Crystal; Space group; Case; Theory; Cell volume per atom [A^3/atom]; experiment
CuAu-ordered GaAlN2; -; -; PBEsol; 10.9; -
SrGaSnH; P3m1; +4.5% [0001] uniaxial strain; PBEsol; 22.0; unstrained SrGaSnH (P3m1): volume 22.59 Å³/atom (diffraction)
antiperovskite Ca3GeN; -; -; r2SCAN; 22.0; volume 21.53 Å³/atom (diffraction)
TaNbAg2; P4/mmm; -; PET-OMAD-S (machine-learned potential); 16.8; -
Zn3CdS4; P-43m; -; PBE; 21.5; -
Cd2STe; P-4m2; -; PBE+D3(BJ); 29.6; -
GaP; -; +0.8% isotropic strain within the (001) plane; PBE; 21.4; unstrained GaP (F-43m): volume 20.24 Å³/atom (diffraction)
D022 VAl3; -; -; PET-OMAD-S (machine-learned potential); 14.4; -